Simulation summary

Experiment gives unstrained SrY2O4 (Pnma) a band gap of 6.1 eV (vacuum-ultraviolet reflectance).
Q: What does r2SCAN give for strontium yttrium oxide (space group Cmcm, no. 63) (in the SrSc2O4 lattice)?
A: The computed energy band gap is 3.54 eV.

Measurements on unstrained PdTe2 (P-3m1) find a volume of 23.90 Å³/atom (113 K, diffraction).
Q: What does HSE06 give for palladium ditelluride (space group P-3m1, no. 164) (uniaxial [0001] strain of -0.75%)?
A: The cell volume per atom is 24.3 Å^3/atom.

Task: estimate the HSE06 result for Ba2MnH7 (space group Cm).
Answer: computed energy band gap 2.72 eV

Task: estimate the HSE06 result for Ga5AlP2Sb4 (space group P3m1).
Answer: lowest zone-centre optic mode frequency (negative when imaginary) 33.74 1/cm